Calculated properties

With HSE06 with spin-orbit coupling, we obtain for Be₂GeSiAs₄ (space group P2₁, #4) a calculated band gap of 1.19 eV.

Calculations on Nd₇Pt₃H (space group P6₃mc, #186) (without spin polarization) with r²SCAN (remark: 4f levels left out) yield a calculated band gap of 0.00 eV.

With G0W0 with spin-orbit coupling, we obtain for Hg2CdS3 (space group Cc) a calculated band gap of 0.80 eV.

Experimentally, TeO3 (VF3-type rhombohedral (phase I, beta-TeO3), R-3c) has a band gap of 3.25 eV (powder). With HSE, we obtain for TeO₃ (tellurium trioxide) (space group Fd3̄m, #227) a calculated band gap of 2.25 eV.

When PtO2 (P-3m1) is measured, the band gap is 1.8 eV (nanostructure, quoted from Jin et al.). With HSE, we obtain for alpha-platinum(IV) oxide (space group P3̄m1, #164) a calculated band gap of 2.97 eV.

With r²SCAN, we obtain for ScNb₂C₂ (space group R3̄m, #166) a calculated band gap of 0.00 eV.

With r²SCAN, we obtain for NaZr₃N₄ (space group R3̄m, #166) a calculated band gap of 0.00 eV.

With r²SCAN, we obtain for FeGaB (space group Cmcm, #63) a calculated band gap of 0.00 eV.

With r²SCAN, we obtain for Ba6Mg19In4 (space group P1) a calculated band gap of 0.00 eV.

Calculations on In₁₂Ga₁₁Ge₂P₂₃ (space group Amm2, #38) (without spin polarization) with r2SCANh yield a calculated band gap of 1.20 eV.

Calculations on Zn₂GaS₃I (space group Pnma, #62) with HSE06+D3 yield a calculated band gap of 2.92 eV.

Calculations on LiAs₃O₈ (space group C2/c, #15) with HSE yield a calculated band gap of 3.33 eV.

With HSE, we obtain for NaNbSe₂ (space group P6₃/mmc, #194) a calculated band gap of 1.01 eV.

Calculations on AgAl₁₁O₁₇ (space group P6₃/mmc, #194) with HSE yield a calculated band gap of 5.12 eV.

With HSE, we obtain for beta-HfNBr (space group R-3m) a calculated band gap of 2.87 eV.

With HSE06+D3, we obtain for keutschite (AgCu₂AsS₄) a calculated band gap of 1.57 eV.